[DFT (PBE)] bcc molybdenum, substitutional W atom (WMo), 1 in every 32 substituted: D(E) averaged from about 0.4 eV below to about 0.4 eV above EF = 0.652 states/eV per atom
[PBE+D3(BJ)] SnSSe [Cm, monoclinic], free-standing 2D crystal, 2L: cleaving energy = 0.35 J/m^2
[PET-OMat-S (machine-learned potential)] MgZn4Te5 [R3m]: frequency of the lowest Γ-point optical mode (negative values denote imaginary frequencies) = 24.54 cm⁻¹
[r²SCAN+SOC] Pd2ThH2 [P6/mmm, hexagonal]: D(E) averaged from about 0.2 eV below to about 0.2 eV above EF = 0.418 states/eV per atom
[MACE-MPA-0 (machine-learned potential)] SnHfSi2O8 [I-4, tetragonal]: Voigt–Reuss–Hill shear modulus = 82.88 GPa, Young's modulus E in the Hill approximation = 220.3 GPa, elastic stiffness constant C11 = 413.3 GPa, elastic stiffness constant C12 = 184.3 GPa, elastic stiffness constant C13 = 139.6 GPa, elastic stiffness constant C33 = 255.4 GPa
[revPBE] w-BN [P63mc], (10-10) surface, 8.8 Å film (remark: doubtful: it includes the strain energy of another functional's geometry): E_surf = 1.76 J/m^2
[DFT (PBEsol)] Y2ScInN4 [C2/m], neutral In vacancy, 32-atom cell (remark: doubtful: the moment doesn't fit the electron count, so bands are partly filled on this k-mesh): total spin moment per cell = 1.784 μB, largest single-site spin moment (m_max) = 0.208 μB
[DFT (PBEsol)] SiGe [P63/mmc], neutral Ge-on-Si antisite, 32-atom cell: mean radial shift ⟨Δr⟩ of the defect's first neighbours (negative if inward) = 0.034 Å, largest displacement of a host atom = 0.043 Å
[DFT (PBEsol)] zirconium mononitride [P63/mmc, hexagonal], neutral vacancy on the Zr sublattice (VZr), 36-atom simulation cell, N-rich chemical potentials: energy of formation = 0.84 eV
[SevenNet-0 (machine-learned potential)] Hf3InN4 [Pm-3m], Mn substituting for In, 1 in 4: substitutional energy = -2.26 eV
[DFT (PBE)] Cs2O [R-3m], (11-20) surface, 10.7 Å film: ionization energy = 2.11 eV
[r2SCAN meta-GGA] Mo3GeSi5 [Fmm2]: D(E) averaged from about 0.4 eV below to about 0.4 eV above EF = 0.103 states/eV per atom
[vdW-DF] Ba2Sr3Ta2Nb2O15 [P3m1] (remark: doubtful: it includes the strain energy of another functional's geometry): enthalpy of formation = -3.24 eV per atom
[DFT (PBEsol)] Sn3CaS4 [Pm-3m, cubic]: Voigt–Reuss–Hill shear modulus = 32.06 GPa, Young's modulus E in the Hill approximation = 81.96 GPa, elastic stiffness constant C11 = 149.1 GPa, elastic stiffness constant C12 = 17.82 GPa, elastic stiffness constant C44 = 18.96 GPa, ω_max(Γ) of the simulation cell = 218.2 cm⁻¹
[DFT (PBEsol)] AuCuSn2 [P3m1], neutral Sn vacancy (site 2 of 6), 36-atom cell, from the pure elements: energy of formation = 1.41 eV
[r2SCAN meta-GGA] WHfO4(010) surface [Cmmm, orthorhombic], slab thickness = 6.9 Å: nearest-neighbor distance averaged over all atoms = 1.956 Å, film thickness measured between the outermost atomic centers = 6.213 Å, separation of the closest pair of atoms = 1.869 Å
[SevenNet-0 (machine-learned potential)] Ta3SbO8F4 [Fmmm]: average volume per atom = 15.2 A^3/atom
[DFT (PBEsol)] ZrGeTe4 [Cmc21]: average volume per atom = 28.5 A^3/atom [observed: volume 29.04 Å³/atom (150 K, diffraction)]
[RPBE] zinc-blende gallium bismuthide(110) surface [F-43m, cubic], slab thickness = 9.0 Å: CBM depth below vacuum = 3.79 eV
[vdW-DF-C09] BP [P63/mmc], sheet, 3 layers: ionization energy = 5.34 eV
[PET-OMAD-S (machine-learned potential)] Al2AsSb [R3m], Ge substituting for Sb, 1 in 7: substitutional energy = 0.63 eV
[HSE06@PBE] 3R-gallium(II) selenide, free-standing 2D crystal, 2L: calculated min. direct gap = 2.389 eV [observed: GaSe (R3m): band gap 2.3 eV (film, doped, 3 layers, 77 K, Scanning tunnelling spectroscopy)]
[DFT (PBE)] Heusler AlAu2Mn(110) surface, slab thickness = 4.5 Å: total magnetic moment per atom = 1.14 μB per atom
[r²SCAN+D3(BJ)-ATM] Ru3ThB2 [P6/mmm, hexagonal], neutral Ru-on-B antisite defect (RuB), supercell size: 36 atoms, reference: pure elements (remark: doubtful: it includes the strain energy of another functional's geometry): energy of formation = 4.05 eV